Simulation summary

DFT (PBE) run on CuGaS₂ (copper gallium sulfide) (Pmn2₁) finished: average volume per atom = 19.4 Å^3/atom [measured: CuGaS2 (I-42d): volume 18.75 Å³/atom (diffraction)]
DFT (PBE) run on In₃AlGa₂N₆ (Cm) finished: average volume per atom = 13.6 Å^3/atom
PET-OMat-S+D3(BJ) (machine-learned potential) run on MnBi₂Te₄ (R3̄m) finished: average volume per atom = 30.7 Å^3/atom [measured: volume 31.69 Å³/atom (diffraction)]
MACE-MPA-0 (machine-learned potential) run on Ta₁₂Ga₃Ge (Fm3̄) finished: average volume per atom = 16.7 Å^3/atom